Calculated properties

DFT-LDA run on AgAu3O4 (P-1), P-1 order with 57% unlike pairs finished: density of states N(E) averaged over approximately E_F ± 0.4 eV = 0.376 states/eV per atom
HSE06+D3 run on hexaiododisilane (SiI₃) (R3̄) finished: cell length a = 7.379 angstrom, mass density = 3.737 g/cm^3, mean nearest-neighbor separation = 2.413 angstrom [experimental value: a = 7.144, c = 22.213 Å (single crystal, 173 K, single-crystal X-ray diffraction)]
AM05 run on InGeSb (Cm) finished: density of states N(E) averaged over approximately E_F ± 0.2 eV = 0.387 states/eV per atom
r2SCAN+D3(BJ) run on SnPt4S7Se3 (P3m1), at 1.5 GPa finished: cell length a = 3.617 angstrom, lattice constant c = 25.48 angstrom, mass density = 7.825 g/cm^3, mean nearest-neighbor separation = 2.450 angstrom, min. Se–1NN distance = 2.475 angstrom, longest Se–X distance (X = first-shell neighbor) = 2.646 angstrom
r2SCAN+D3(BJ) run on C₁₀H₈Cl₂CuI₂N₂ (P1̄) finished: formation enthalpy = -0.12 eV atom⁻¹
DFT (r2SCAN) run on Ba2Y2O5 (P21/c) finished: k (589 nm) = 0.000
DFT (r2SCAN) run on AuCs₂As (Cmcm) finished: bulk modulus K = 18 GPa
EAM (force field) run on TiTa2W6 (P-31m) finished: elastic stiffness coefficient c44 = 101.2 GPa, Poisson's ratio ν_H in the Hill approximation = 0.297, longitudinal wave speed c_L in a polycrystal = 4.824 km/s, shear sound speed (polycrystalline) = 2.592 km/s, Debye temperature from elastic wave velocities = 338.2 K
optPBE-vdW run on Co₂TiP₂ (I4/mmm) finished: magnetic moment per atom = 0.19 μB per atom
DFT (PBEsol) run on SnPt₂Y (P6₃/mmc), uniaxial strain ε = +1.5% along [11̄00] finished: cell volume per atom = 19.8 Å³/atom
DFT (r2SCAN) run on Ru₂MoNb₃ (P4/mmm), (001) plane strained biaxially by +1% finished: calculated bandgap energy = 0.00 eV
DFT-LDA run on Nb₂Na₂Se₃Te (P3m1) finished: formation enthalpy = -0.98 eV atom⁻¹
DFT (r2SCAN) run on IrSnF₆ (R3̄), constrained to the PbIrF₆ lattice finished: mean nearest-neighbor separation = 2.049 angstrom, mean bond length between the Sn site and its 6 nearest neighbours = 2.175 angstrom
PET-OMat-S (machine-learned potential) run on In₂SnSe₂Te₂ (I4̄m2) finished: formation enthalpy = -0.27 eV atom⁻¹
DFT-LDA run on GaFeMn₂ (P4/mmm) finished: magnetic moment per atom = 1.33 μB per atom [experimental value: GaFeMn2 (tetragonal Heusler (D0_22-type), I4/mmm): saturation moment per atom 0.1775 μB (5 K, magnetometry)]
DFT-LDA run on Fe2Pt5Zn (I4/mmm), spins ferromagnetic finished: calculated bandgap energy = 0.00 eV
DFT (r2SCAN) run on TaHfC₂ (R3̄m), (101̄0) plane strained biaxially by -3%, remaining dimensions unchanged finished: density of states N(E) averaged over approximately E_F ± 0.2 eV = 0.247 states/eV per atom, average Fermi velocity = 8.079 10⁵ m/s, average of the two in-plane principal stresses (tension taken as positive) = -25.72 GPa
optPBE-vdW run on Co₂Fe₇ (P3̄m1), (0001) plane strained biaxially by +1% finished: cell volume per atom = 11.8 Å³/atom
TASK run on PdMn₅ (Pmmm) finished: density of states N(E) averaged over approximately E_F ± 0.2 eV = 0.925 states/eV per atom
LAK run on cubic perovskite VBaO₃, +3% [111] uniaxial strain, lateral dimensions fixed (remark: doubtful) finished: maximum site-projected spin moment = 1.081 μB
PBE0 run on Pb₆SSeTe₄ (Cm) finished: calculated bandgap energy = 1.65 eV
MACE-MPA-0 (machine-learned potential) run on Co₃RuNb₂ (R3̄m) finished: bulk modulus K = 257 GPa
DFT (PBEsol) run on Mn₃BeTe₄ (P4̄m2), constrained to the BeZn₃Te₄ lattice finished: density of states N(E) averaged over approximately E_F ± 0.2 eV = 0.510 states/eV per atom, spin polarisation in the vicinity of the Fermi level = -45.50 %, maximum site-projected spin moment = 4.121 μB
MS1 run on LaNaK₂F₆ (P4/mcc) finished: cell volume per atom = 18.3 Å³/atom